First-principles data

- Y3Mn13B2 (space group C222): PBE heat of formation -0.04 eV per atom
- WAs (space group P63mc): r2SCAN heat of formation 0.50 eV per atom
- TiTaSiGe (space group Pmmm): PBE heat of formation -0.33 eV per atom
- Ta₂WMoS₈ (space group Cm): optB88-vdW (remark: doubtful: it includes the strain energy of another functional's geometry) heat of formation -1.12 eV per atom
- WHf3Se2Te6 (space group P3m1): revPBE (remark: doubtful: it includes the strain energy of another functional's geometry) heat of formation -0.58 eV per atom
- Ni₃Sb (space group Pm-3m): PBE heat of formation -0.13 eV per atom [observed: Ni3Sb (δ, Pmmn): formation enthalpy = -75.3 kJ/mol]
- LaLuAl₂O₆ (space group I-42m): PBE (remark: doubtful: it includes the strain energy of another functional's geometry) heat of formation -3.19 eV per atom
- Zn2SeTe (space group Pm): PET-OMat-S+D3(BJ) (machine-learned potential) heat of formation -0.51 eV per atom
- YIn₂N₃ (space group Immm): PBE heat of formation -0.55 eV per atom
- AlPb₂PS₆ (space group Fm-3m): PBE (remark: doubtful: it includes the strain energy of another functional's geometry) heat of formation -0.15 eV per atom
- magnesium titanate (space group Pm-3m): PBE heat of formation -2.52 eV per atom [observed: MgTiO3 (R-3): formation enthalpy = -1570 kJ/mol (298 K, Kubaschewski's thermochemical tables)]
- InGa5Sb6 (space group R3): PBEsol heat of formation -0.10 eV per atom
- GaAl₂BN₄ (space group Cm): PBE heat of formation -0.89 eV per atom
- Co₂RuSi₆ (space group P-3m1): PBEsol heat of formation -0.50 eV per atom
- Na₂SrGeS₄ (space group I-42m): PET-MAD-S 1.6 (machine-learned potential) heat of formation -1.38 eV per atom
- ordered Sn₀.₆₂₅Ge₀.₃₇₅O (space group Cm): r2SCAN+rVV10 (remark: doubtful: it includes the strain energy of another functional's geometry) heat of formation -1.23 eV per atom
- BiSbSe₂Te, nanosheet: MACE-MPA-0 (machine-learned potential) heat of formation -0.28 eV per atom
- LaY₂LuO₆ (space group P3m1): LAK (remark: doubtful: it includes the strain energy of another functional's geometry) heat of formation -3.84 eV per atom
- InBPSb (space group Pmm2): PET-MAD-S 1.6 (machine-learned potential) heat of formation 0.13 eV per atom
- Mo6SnS8 (space group R-3): PBE heat of formation -0.66 eV per atom
- Eu₃La₃Al₂₂ (space group Cm): PBE+U heat of formation -0.32 eV per atom
- BaAlBO₃F₂ (space group P-62c): PBEsol heat of formation -3.25 eV per atom
- ScP2S4Cl (space group P4/mmm): PET-MAD-S 1.6 (machine-learned potential) heat of formation -0.56 eV per atom
- LiBr (space group F-43m): PBE+D3(BJ) heat of formation -1.76 eV per atom [observed: LiBr (NaCl type, Fm-3m): formation enthalpy = -83.9 kcal/mol, or -1.82 eV/atom (298 K)]